Calculated properties

BiSbTe₃, 2D slab
functional: GGA-PBEsol
computed electronic band gap: 0.77 eV

BN, 2D slab, +0.75% biaxial strain in its plane
functional: GGA-PBEsol
E_vac − E_CBM: 1.34 eV

SnSi3 [P3m1]
functional: HSE
computed electronic band gap: 0.53 eV

Ta₂Se₅ [Cmmm, No. 65], at 1 GPa
functional: GGA-PBE
maximum first-shell bond length around tantalum: 2.654 angstrom
volume change: -1.688 %

FeCoPtNi [Pmmm], +0.8% biaxial strain in the (001) plane
functional: PW91
net magnetization: 1.40 μB/atom
experimental value: unstrained Fe0.25Co0.25Ni0.25Pt0.25 (alloy, Fm-3m): saturation moment per atom = 1.464 μB (magnetization isotherm at 50 K)

BaSnO₂ [P4mm, No. 99]
functional: optB88-vdW
VRH shear modulus G: 24.63 GPa
Hill Young's modulus E_H: 63.93 GPa
elastic constant C11: 96.96 GPa
elastic constant C12: 69.81 GPa
elastic constant C13: 41.86 GPa

YSi [Pm3̄m, No. 221]
functional: GGA-PBE
crystal density: 4.397 g/cm^3
average nearest-neighbor distance: 3.062 angstrom
lattice parameter a: 3.535 angstrom
minimum pair distance r_min around Y sites: 3.062 angstrom
experimental value: YSi (Cmcm): density = 4.53 g/cm³ (X-ray)

Nb₃B₄ [Immm, No. 71]
functional: GGA-PBE
electronic density of states near the Fermi level (within about 0.2 eV): 0.303 states/eV per atom

ordered W₀.₅Mo₀.₅Si₂ [Cmmm, No. 65], -1.5% biaxial strain in the (100) plane
functional: PET-OMAD-S (machine-learned potential)
remark: without LO-TO splitting
highest phonon wavenumber at q = 0 (without LO–TO splitting): 445 cm-1

HfMoS₄ [P4̄m2, No. 115], on the lattice of HfZrS4
functional: GGA-PBEsol
largest atomic spin magnetic moment: 1.531 Bohr magnetons

TiPtSi [F4̄3m, No. 216], +1% uniaxial strain along [001]
functional: RPBE
mean atomic volume: 17.4 Å3/atom

Ta₂NbVO₁₀ [Pm, No. 6], +1% biaxial strain in the (100) plane
functional: r²SCAN
lattice parameter a: 3.898 angstrom
b-axis length: 3.818 angstrom
cell parameter along the c axis: 12.83 angstrom
crystal density: 5.790 g/cm^3
average nearest-neighbor distance: 1.846 angstrom
shortest V–X distance (X in the first shell): 1.604 angstrom